r²SCAN run on Pd2NiSi6 [Immm] (remark: doubtful: it includes the strain energy of another functional's geometry) finished: energy of formation = -0.21 eV/atom
GGA-PBE run on SrZnH2F2 [No. 65] finished: mean electron mass = 0.70 m_e
GGA-PBEsol run on thortveitite-type Cd2As2O7, uniaxial [001] strain of -2.4% finished: longest distance from Cd to its first shell of neighbours = 2.342 Å, mean transverse strain = 0.993 %
GGA-PBEsol run on K2AuAs [Cmcm], +1% biaxial strain in the (001) plane finished: volume = 29.1 Å³/atom
rVV10 run on In2B2N3P [No. 156], cell parameters taken from Ga2B2N3P finished: density of states within about 0.2 eV of the Fermi level = 0.280 states/eV per atom
HSE06@PBE run on LiNbO3-type LiTaO3, (11-20)-plane biaxial strain: -2.4% finished: computed smallest direct gap = 5.819 eV; vs experimental value: unstrained LiTaO3 (R3c): smallest direct gap = 4.9 eV (298 K)
GGA-PBE run on B2 NiAl, uniaxial [111] strain of -2% finished: volume = 11.9 Å³/atom; vs experimental value: unstrained NiAl (Pm-3m): volume = 11.96 Å³/atom (diffraction)
GGA-PBEsol run on Li5BiO [No. 216] finished: lattice constant a = 7.814 Å, density = 3.615 g/cm³, mean distance to the nearest neighbour = 2.134 Å, shortest distance from Li to its first shell of neighbours = 1.692 Å, longest distance from Li to its first shell of neighbours = 3.384 Å
PBE+rVV10L run on Mn3RhN [No. 221], under 6 GPa pressure finished: lowest optical phonon at the zone centre (negative if imaginary) = -123.0 cm⁻¹
HSE06@PBE run on BPO4 [No. 23], uniaxial [100] strain of +3% finished: computed band gap = 7.62 eV
GGA-PBEsol run on Be2Cd4Se3Te3 [No. 156] finished: hole mass (harmonic mean over directions) = 0.225 m_e
GGA-PBE run on β-HgS [F-43m] finished: volume = 27.1 Å³/atom; vs experimental value: volume = 25.05 Å³/atom (diffraction)
PBE0 run on MgPbSSe [No. 160] finished: computed smallest direct gap = 2.362 eV
PET-MAD-S 1.6 (machine-learned potential) run on Pt3Al7 [No. 229], (110)-plane biaxial strain: -2% finished: energy relative to the unstrained cell = 8.182 meV/atom, mean in-plane stress, positive in tension = -3.956 GPa
PBE+U run on Cs2TlNiF6 [No. 225] finished: largest spin moment on one atom = 1.780 μB
rev-vdW-DF2 run on SnGe3Se4 [Pm], -0.75% uniaxial strain along [010] finished: energy relative to the unstrained cell = 0.220 meV/atom, uniaxial stress, positive in tension = -0.380 GPa
PET-OMat-S (machine-learned potential) run on Zr6CoAl2 [P-62m], +4.5% uniaxial strain along [11-20], other dimensions held finished: energy relative to the unstrained cell = 18.40 meV/atom, uniaxial stress, positive in tension = 6.273 GPa
PET-MAD-S 1.6 (machine-learned potential) run on TaNbN2 [No. 156] finished: shear modulus (Hill average) = 62.36 GPa, Young's modulus (Hill average) = 172.1 GPa, elastic constant C11 = 288.3 GPa, elastic constant C12 = 194.2 GPa, elastic constant C13 = 163.8 GPa, elastic constant C33 = 618.8 GPa
GGA-PBE run on TiNb2MoCo8 [No. 115] finished: energy of formation = -0.15 eV/atom
HSE06@PBE run on zinc-blende ZnS [F-43m], -0.8% uniaxial strain along [110] finished: computed smallest direct gap = 3.117 eV; vs experimental value: unstrained ZnS (zinc-blende, F-43m): band gap = 3.67 eV (298 K, direct, optical absorption)
GGA-PBEsol run on AlGa2P3 [Imm2] finished: density = 3.550 g/cm³, mean distance to the nearest neighbour = 2.357 Å, lattice constant a = 3.853 Å, lattice constant b = 11.56 Å, lattice constant c = 5.448 Å, mean distance from the Al site to its 4 nearest neighbours = 2.364 Å
LDA run on Cr2MoO9 [No. 123] finished: energy of formation = -1.78 eV/atom
GGA-PBEsol run on Mn2SSe [No. 166], (0001)-plane biaxial strain: +4.5% finished: volume = 17.9 Å³/atom
GGA-PBE run on Zr3CN2 [No. 12], uniaxial [100] strain of +1% finished: longest distance from C to its first shell of neighbours = 2.338 Å, mean transverse strain = -0.231 %
GGA-PBE run on KGdIr2Se6 [No. 123] finished: density = 7.326 g/cm³, mean distance to the nearest neighbour = 2.660 Å, lattice constant a = 4.809 Å, lattice constant c = 10.34 Å, mean distance from the Se site to its 2 nearest neighbours = 2.555 Å
GGA-PBE run on SnSi4C5 [No. 156] finished: mean electron mass = 0.33 m_e
r2SCAN+D3(BJ) run on Mo2VReS8 [No. 25], (010)-plane biaxial strain: +1.2% finished: lattice constant a = 3.222 Å, lattice constant b = 11.85 Å, lattice constant c = 5.554 Å, density = 5.368 g/cm³, mean distance to the nearest neighbour = 2.374 Å, shortest distance from Mo to its first shell of neighbours = 2.392 Å
PBE0@PBE run on KBiZr2O6 [No. 25] finished: computed band gap = 5.49 eV
r²SCAN run on thortveitite-type In2Ge2O7 [No. 12], under 3 GPa pressure finished: volume = 12.8 Å³/atom; vs experimental value: In2Ge2O7 (C2/m) at ambient pressure: volume = 12.73 Å³/atom (300 K, diffraction)
PBE+D3(BJ) run on SiO2 [I41/amd], at 8 GPa finished: volume = 8.4 Å³/atom; vs experimental value: SiO2 (P3121) at ambient pressure: volume = 12.58 Å³/atom (diffraction)
PET-OMat-S (machine-learned potential) run on Cr2WMoN4 [No. 156], -3.6% (0001) biaxial strain, out-of-plane dimension fixed finished: energy relative to the unstrained cell = 57.50 meV/atom, mean in-plane stress, positive in tension = -30.46 GPa
PBEsol+D3(BJ) run on SrCaAsCl [Pmmm] finished: energy of formation = -1.70 eV/atom